Formula & Space group & Case & Method & Result & experiment \\
\hline
Ni3Si & Pm-3m & +2.25% shear strain between [110] and [001] & BEEF-vdW & density of states within about 0.2 eV of the Fermi level 0.596 states/eV per atom; mean Fermi velocity 1.433 10⁵ m/s; energy relative to the unstrained cell 2.216 meV/atom; shear stress 2.901 GPa & - \\
C15 NaPt2 & Fd-3m & - & PBEsol & formation energy -0.3 eV/atom & - \\
IrCuAl2 & P4/mmm & - & PBEsol & bulk modulus 181 GPa & - \\
WOCl4 & I4 & - & vdW-DF-cx & volume 22 Å³/atom & volume 23.94 Å³/atom (diffraction) \\